Simulation summary

| formula | symmetry | case | functional | volume [Å³ per atom] | experimental value |
|---|---|---|---|---|---|
| monoclinic BaBi2O4 | C2/m | (100) biaxial strain, ε = +2.4% | r2SCAN+D3(BJ) | 19.8 | - |
| alpha-Zr2N2S | - | -0.8% uniaxial strain parallel to [0001] | MACE-MPA-0+D3(BJ) (machine-learned potential) | 14.4 | unstrained Zr2N2S (P-3m1): volume = 14.43 Å³/atom (diffraction) |
| ZnSiO3 ilmenite | - | - | SCAN+rVV10 | 8.9 | ZnSiO3 (C2/c): volume = 11.05 Å³/atom (diffraction) |
| orthorhombic ordered NaMg0.5Zn0.5Sb0.5As0.5 | Pmm2 | - | hybrid DFT (HSE06) | 24.2 | - |